Simulation summary

## SrCaNCl in P6$_3$mc, no. 186
HSE12s results
calculated smallest direct gap: 3.372 eV

## monoclinic barium carbonate, at 8 GPa
DFT-PBEsol results
calculated smallest direct gap: 4.787 eV

## Al$_2$S$_2$ClBr in Cm, no. 8
BLYP+D3 results
calculated smallest direct gap: 3.191 eV

## FeSeS in Pmn2$_1$, no. 31
SOGGA results
calculated smallest direct gap: 1.076 eV

## strontium oxide in P6$_3$/mmc, no. 194, started as P63/mmc
QSGW results
calculated smallest direct gap: 5.621 eV
observed: SrO (NaCl type, Fm-3m): smallest direct gap = 5.79 eV (single crystal, 2 K, direct gap at X point)

## silver aluminium selenide in P$\bar{4}$m2, no. 115, +2.4% biaxial strain in the (001) plane, other dimensions held
DFT (LDA) results
calculated smallest direct gap: 0.598 eV
observed: unstrained AgAlSe2 (I-42d): band gap = 2.55 eV

## GeSi$_3$ in R3m, no. 160, -1.6% biaxial strain in the (0001) plane
vdW-DF3-opt1 results
calculated smallest direct gap: 1.263 eV

## MgTlO$_6$I in P312, no. 149
DFT (LDA) results
calculated smallest direct gap: 0.842 eV

## Pb$_5$Se$_4$Te in R$\bar{3}$m, no. 166, at 4 GPa
DFT-HSE06 results
calculated smallest direct gap: 0.604 eV

## Li2NaInI4 in P2/m
r²SCAN+SOC results
calculated smallest direct gap: 2.966 eV

## Sc$_2$Si$_4$O$_{11}$ in P$\bar{1}$, no. 2
evGW0@r²SCAN results
calculated smallest direct gap: 7.759 eV

## LiTiNO in Pmmn, no. 59
DD-PBE0 results
calculated smallest direct gap: 1.885 eV

## Cd$_2$Zn$_2$S$_3$Se in Amm2, no. 38
PBE0-1/3+SOC results
calculated smallest direct gap: 3.318 eV

## intermetallic ZrIrBi in F$\bar{4}$3m, no. 216
rSCAN results
calculated smallest direct gap: 0.667 eV

## K$_4$TlF$_5$ (potassium thallium fluoride) in I4, no. 79
DFT-HSE06 results
calculated smallest direct gap: 5.732 eV

## SrCaAgSb in F-43m
DFT-HSE06 results
calculated smallest direct gap: 0.216 eV

## YScCSe in P63mc
mBEEF results
calculated smallest direct gap: 0.940 eV

## yttrium fluorosulfide in P6$_3$mc, no. 186
DFT-HSE06 results
calculated smallest direct gap: 4.588 eV

## KTaO3 in Pm-3m, +1.8% shear strain between [001] and [110]
DFT-HSE06 results
calculated smallest direct gap: 4.094 eV
observed: unstrained KTaO3 (Pm-3m): smallest direct gap = 4.35 eV (single crystal, spectroscopic ellipsometry)

## CdIn$_2$GeO$_6$ in R$\bar{3}$, no. 148, on the lattice of CdIn2SiO6
B1WC results
calculated smallest direct gap: 2.655 eV

## La$_4$S$_2$TeSeH$_4$ in C2/m, no. 12
r²SCAN+D3(BJ)-ATM results
calculated smallest direct gap: 2.440 eV

## CsKSe (cesium potassium selenide) in P4$_2$/mmc, no. 131, on the lattice of CsRbSe
revM11 results
calculated smallest direct gap: 5.976 eV

## Ag$_2$TiCl$_6$ (silver titanium chloride) in R$\bar{3}$, no. 148
vdW-DF3-opt1 results
calculated smallest direct gap: 1.491 eV

## KNa$_2$PO$_3$S in Cm, no. 8, -1.5% biaxial strain in the (001) plane, other dimensions held
DFT (LDA) results
calculated smallest direct gap: 4.194 eV

## MgHg$_2$Pb$_2$S$_5$ (magnesium mercury lead sulfide) in Imm2, no. 44
PBEsol+D3(BJ) results
calculated smallest direct gap: 1.029 eV

## Sc3AlN4 in I4/mmm, +0.5% biaxial strain in the (001) plane
vdW-DF-cx results
calculated smallest direct gap: 0.325 eV

## RbLaSe$_2$ (rubidium lanthanum selenide) in P$\bar{3}$m1, no. 164
DFT (LDA) results
calculated smallest direct gap: 2.514 eV

## BeHg$_3$S$_2$Se$_2$ in Fmm2, no. 42, +2% biaxial strain in the (001) plane, other dimensions held
r²SCANh results
calculated smallest direct gap: 1.010 eV
energy relative to the unstrained cell: 7.590 meV/atom
mean in-plane stress, positive in tension: 2.427 GPa

## KAlSeTe in I2$_1$2$_1$2$_1$, no. 24, +3.6% uniaxial strain along [010], other dimensions held
DD-r²SCANH results
calculated smallest direct gap: 3.987 eV

## BeCdHgSe$_3$ (beryllium cadmium mercury selenide) in Cm, no. 8
DFT-HSE06 results
calculated smallest direct gap: 1.441 eV

## zinc molybdate in I4$_1$/a, no. 88, at 4 GPa
PBEsol+U results
calculated smallest direct gap: 1.942 eV
observed: ZnMoO4 (wolframite, P2/c) at ambient pressure: band gap = 3.22 eV

## Ag2CdSiS4 in Pmn21, +0.8% biaxial strain in the (010) plane
B1WC results
calculated smallest direct gap: 2.111 eV
observed: unstrained Ag2CdSiS4 (Pmn21): band gap = 2.56 eV (powder, diffuse reflectance)